Simulation summary

Within DFT (PBE), tantalum oxide (Ta2O5) in Pmmn (+1.5% (100) biaxial strain, out-of-plane dimension fixed) is found to have a directionally averaged hole effective mass (harmonic mean) of 2.430 m_0, an energy difference ΔE with respect to the unstrained lattice of 7.670 meV/atom and an average in-plane normal stress (+ tensile, − compressive) of 5.846 GPa.
A two-dimensional crystal of MoSSe (uniaxial strain of +2% in the sheet plane, transverse to the shortest primitive vector) was studied in GFN1-xTB (tight binding), where its energy difference ΔE with respect to the unstrained lattice equals 2.896 meV/atom and its uniaxial stress as force per unit width (positive for tension) equals 1.423 N/m.
SrCaPd4As4 in C2/m was studied in DFT (PBE), where its calculated band gap E_g equals 0.00 eV.
BaCdPF in P4/nmm was studied in DFT (PBE), where its calculated band gap E_g equals 1.15 eV.
A two-dimensional crystal of GeBiSbTe4 (under an in-plane biaxial strain of +1%) was studied in r2SCAN+rVV10 (remark: doubtful), where its ionization potential equals 4.94 eV.
Within DFT (PBE), molybdenum antimonide (MoSb) in P6_3/mmc (remark: doubtful) is found to have an average band velocity magnitude at E_F of 3.351 10⁵ m/s.
ordered Sc0.5Al0.5N in P3m1 (fixed InAlN2 cell) was studied in DFT (PBE) (remark: without LO-TO splitting), where its highest optical phonon frequency at Γ equals 616 1/cm.
Hg4SeTe2S in P1 was studied in PET-OMAD-S+D3(BJ) (machine-learned potential), where its shear modulus (VRH average) equals 10.61 GPa, its Young's modulus (Voigt–Reuss–Hill average) equals 27.08 GPa, its Γ-point frequency of the computational cell's topmost phonon branch equals 276.0 1/cm and its E − E(Pm order, 46% unlike pairs) equals 1.563 meV/atom.
C7Si5 in P3m1 was studied in DFT (PBEsol), where its ρ equals 3.332 g/cm^3, its mean distance to the closest neighbouring atom equals 1.777 Å, its length of lattice vector a equals 2.603 Å, its cell length c equals 19.07 Å and its average nearest-neighbor distance at the 4-coordinate C site equals 1.646 Å.
Within DFT (PBE), the Ag-In-Sn compound Ag2InSn in P-6m2 is found to have an enthalpy of formation of 0.06 eV/atom.
Within vdW-DF2, WMoO6 in Pmm2 is found to have an average volume per atom of 14.9 A^3/atom.
cadmium tin magnesium oxide (CdSnMgO3) in Pmm2 was studied in DFT (r2SCAN), where its longest Mg bond length in the first coordination shell equals 1.994 Å.
In experiments on unstrained ZnO (P63mc), the volume is 11.90 Å³/atom (298 K, diffraction). Within DFT (PBE), B3 ZnO (+1.6% [111] uniaxial strain) is found to have an average volume per atom of 12.4 A^3/atom.
SnGeSi2O8 in Cmm2 ((100) biaxial strain, ε = -0.8%) was studied in SevenNet-l3i5 (machine-learned potential), where its average volume per atom equals 9.4 A^3/atom.
magnesium iridium oxide (MgIr2O4) in Fd-3m ((001) biaxial strain, ε = +1%) was studied in DFT (PBEsol) (remark: doubtful), where its electron effective mass equals 0.52 m_0.
ordered Ge0.5Si0.5O2 in Imm2 was studied in HSE06@PBE, where its calculated direct band gap equals 6.077 eV.
Sc3GaN4 in P4/mmm (+3.6% shear strain between [100] and [001]) was studied in DFT (r2SCAN), where its mean distance to the closest neighbouring atom equals 2.168 Å, its minimum first-shell coordination distance d_min of Ga equals 2.151 Å and its longest Ga bond length in the first coordination shell equals 2.228 Å.
Measurements on ZrSe2 (hexagonal, P-3m1) find a density of 5.48 g/cm³. Within DFT (r2SCAN), zirconium selenide (ZrSe2) in P4_2/nmc is found to have a ρ of 5.714 g/cm^3, a mean distance to the closest neighbouring atom of 2.680 Å, a length of lattice vector a of 4.636 Å, a cell length c of 6.737 Å and a closest interatomic contact involving zirconium of 2.680 Å.
cubic perovskite NaTaO3 (+3% (001) biaxial strain, out-of-plane dimension fixed) was studied in DFT-LDA, where its mean distance to the closest neighbouring atom equals 2.157 Å, its minimum first-shell coordination distance d_min of Na equals 2.817 Å and its longest Na bond length in the first coordination shell equals 2.859 Å.
Mo2S3Te in Imm2 (at 4 GPa) was studied in PBE+D3(BJ), where its length of lattice vector a equals 3.190 Å, its length of lattice vector b equals 24.61 Å, its cell length c equals 5.486 Å, its ρ equals 6.412 g/cm^3, its mean distance to the closest neighbouring atom equals 2.436 Å and its minimum first-shell coordination distance d_min of Te equals 2.668 Å.
Within DFT (r2SCAN), Pb3Sn3STe5 in Pmmm is found to have a longest Te bond length in the first coordination shell of 3.273 Å.
Na3P in Fm-3m was studied in DFT (r2SCAN), where its calculated direct band gap equals 1.279 eV.
In the lab, CrN (orthorhombic antiferromagnetic, Pnma) at ambient pressure shows an ordered moment of 2.36 μB (for Cr, neutron diffraction). chromium nitride (CrN) in I4/mmm (2.5 GPa) was studied in DFT (PBE), where its maximum atom-resolved spin moment equals 2.039 μ_B.
Within MACE-MPA-0 (machine-learned potential), hafnium scandium nitride (HfSc3N4) in Pm-3m (-1.5% [001] uniaxial strain) is found to have an average volume per atom of 11.3 A^3/atom.
Within WC, ordered MgS0.8Se0.2 in R3m is found to have a calculated band gap E_g of 2.48 eV.
Within revPBE, RuCo2PtSi8 in P4/mmm is found to have a mean density of states in a window of roughly ±0.4 eV centred on E_F of 0.305 states/eV per atom.
Within DFT (PBE), hafnium molybdenum nitride (HfMo2N3) in C2/m (C2/m site ordering, fraction of unlike pairs = 50%) is found to have a mean density of states in a window of roughly ±0.4 eV centred on E_F of 0.310 states/eV per atom and an E − E(C2/m order, 33% unlike pairs) of -34.73 meV/atom.
Measurements on unstrained TlBr (Pm-3m) find a zone-centre TO phonon of 43 cm⁻¹ (infrared reflectivity oscillator fit). rock-salt TlBr in Fm-3m (+2.4% uniaxial strain along [001], other dimensions held) was studied in DFT (PBE) (remark: without LO-TO splitting), where its highest optical phonon frequency at Γ equals 45 1/cm.
Within r2SCAN+D4, Mg3SeTe2 in P3m1 ((0001) biaxial strain, ε = +1%) is found to have an energy difference ΔE with respect to the unstrained lattice of 1.375 meV/atom and an average in-plane normal stress (+ tensile, − compressive) of 0.741 GPa.
BaPb3Al2Ta2O12 in I4mm was studied in SevenNet-0 (machine-learned potential), where its average volume per atom equals 12.7 A^3/atom.
HfTiO4 in Pc (+0.5% uniaxial strain along [100]) was studied in DFT (PBE), where its energy difference ΔE with respect to the unstrained lattice equals 0.186 meV/atom and its uniaxial stress (tension positive) equals 1.284 GPa.
Experimentally, Au2O3 (Fdd2) has a volume of 12.95 Å³/atom (diffraction). gold oxide (Au2O3) in Fdd2 was studied in PET-MAD-S 1.6 (machine-learned potential), where its average volume per atom equals 13.2 A^3/atom.